DFT results

Calculations on HgCd₅S₂Se₄ (space group P3m1) ((0001) in-plane biaxial strain of +0.8%) with HSE06@PBE yield a calculated minimum direct band gap of 1.046 eV.

Calculations on Ge2Sc2Se2Te3 (space group Cm) with DFT (PBEsol) yield a calculated minimum direct band gap of 0.749 eV.

Calculations on a sheet of WMoSe4 (+1% biaxial strain in its plane) with GLLB-SC yield a calculated minimum direct band gap of 2.041 eV.

With revTPSS, we obtain for HfSi₃O₈ (space group P3m1) (fixed GeSi₃O₈ cell) a calculated minimum direct band gap of 5.049 eV.

Calculations on cubic hafnia (space group Fm3̄m) with HSE03 yield a calculated minimum direct band gap of 5.241 eV. When HfO2 (phase not stated) is measured, the smallest direct gap is 5.9 eV.

Calculations on ordered W₀.₅Mo₀.₅Te₂ (space group P6̄m2) with rVV10 yield a calculated minimum direct band gap of 0.831 eV.

With GW (G0W0@PBE), we obtain for cubic aluminum antimonide (pressure: 4.5 GPa) a calculated minimum direct band gap of 2.830 eV. In the lab, AlSb (F-43m) at ambient pressure shows a smallest direct gap of 2.3 eV.

With HSEsol, we obtain for rutile titanium dioxide ((001)-plane biaxial strain: -3%, cell clamped out of plane) a calculated minimum direct band gap of 3.386 eV. Measurements on unstrained TiO2 (rutile, P42/mnm) find a smallest direct gap of 3.2 eV.

With DFT-LDA, we obtain for wurtzite CdS (space group P63mc) (started as wurtzite) a calculated minimum direct band gap of 0.878 eV. Experimentally, it has a band gap of 2.58 eV (at 1.3 K).

Calculations on HfGe4SiN8 (space group R3m) (-1.6% biaxial strain in the (10-10) plane) with r2SCAN meta-GGA yield a calculated minimum direct band gap of 2.454 eV.

With PBE0, we obtain for InGaAs2 (space group Aem2) (-0.5% uniaxial strain along [001]) a calculated minimum direct band gap of 1.468 eV. Experimentally, unstrained Ga0.5In0.5As (alloy, F-43m) has a band gap of 0.81 eV.

With HSE06@PBE, we obtain for Pb2HfZrO6 (space group P4/mmm) a calculated minimum direct band gap of 3.515 eV.

With HSE06@PBE, we obtain for ordered GeS₀.₅Se₀.₅ (space group Pmn2₁) a calculated minimum direct band gap of 1.633 eV. Experiment gives GeS0.5Se0.5 (alloy, Pnma) a smallest direct gap of 1.38 eV (polarised absorption and photoreflectance).

Calculations on ordered AlSe₀.₅S₀.₅ (space group Pmn2₁) (+0.8% strain applied along the [100] axis) with DFT-LDA (remark: doubtful: it relaxed to a cell whose proportions differ from the given one's by over 8%) yield a calculated minimum direct band gap of 1.924 eV.

Calculations on gallium nitride (space group P6₃/mmc) with DFT-LDA yield a calculated minimum direct band gap of 1.797 eV. Measurements on GaN (2H, P63mc) find a band gap of 3.39 eV (300 K).

Calculations on delafossite silver indium oxide with r2SCAN meta-GGA yield a calculated minimum direct band gap of 1.537 eV. Measurements on AgInO2 (R-3m) find a smallest direct gap of 3.0 eV (3-layer polytype, powder, diffuse reflectance).

Calculations on thallium tetrafluoroaluminate (space group C2/c) with HSE06@PBE yield a calculated minimum direct band gap of 5.487 eV.

With PBE0@PBE, we obtain for InGa3N4 (space group P3m1) (-0.5% biaxial strain in the (0001) plane) a calculated minimum direct band gap of 2.274 eV. When InGa3N4 (alloy, P63mc) is measured, the band gap is 2.55 eV (film, 105 nm, 295 K, optical transmission).

Calculations on barium gallium tantalum oxide (Ba₂GaTaO₆) (space group Fm3̄m) with HSEsol yield a calculated minimum direct band gap of 5.402 eV.

Calculations on gallium aluminum nitride (Ga₂AlN₃) (space group Immm) (-1% strain applied along the [100] axis) with HSE06@PBE yield a calculated minimum direct band gap of 2.692 eV. Measurements on Ga2AlN3 (alloy, P63mc) find a band gap of 4.09 eV (film, photoluminescence peak).

With HSE06@PBE, we obtain for CdMg₂Ba₃B₃O₉F₃ (space group R3) a calculated minimum direct band gap of 5.286 eV.

With GW (G0W0@PBE), we obtain for rhombohedral potassium hexafluoroarsenate (space group R3̄) a calculated minimum direct band gap of 9.681 eV.

Calculations on CdZnS2 (space group P3m1) (on the lattice of CdZnSe2) with PBE0 yield a calculated minimum direct band gap of 2.577 eV.

Calculations on PbGeTi₂O₆ (space group I4mm) with GW (G0W0@PBE) yield a calculated minimum direct band gap of 3.716 eV.

Calculations on AlB₇N₈ (space group P6̄m2) (pressure: 3 GPa) with r2SCAN+D3(BJ) yield a calculated minimum direct band gap of 2.972 eV.

Calculations on Hf3SiO8 (space group P-43m) (on the lattice of Hf3TiO8) with HSE06 hybrid DFT yield a calculated minimum direct band gap of 5.820 eV.

With PBE+D3, we obtain for ordered Mg₀.₈Hg₀.₂O (space group Immm) a calculated minimum direct band gap of 1.562 eV.

With HSE03, we obtain for lead tin titanium oxide (Pb₃SnTi₂O₉) (space group Pmm2) a calculated minimum direct band gap of 2.889 eV.

Calculations on an isolated sheet of In₆Se₅S (under an in-plane biaxial strain of +2%) with DFT (PBE) yield a calculated minimum direct band gap of 1.195 eV.

Calculations on NaLiAs2Se4 (space group Cm) with HSE06 hybrid DFT yield a calculated minimum direct band gap of 0.933 eV.

With HSE06 hybrid DFT, we obtain for an isolated sheet of gallium phosphide a calculated minimum direct band gap of 3.075 eV.

Calculations on Sr2HfSnO6 (space group I4/m) (-1.5% biaxial strain in the (001) plane) with HSE06@PBE yield a calculated minimum direct band gap of 6.236 eV.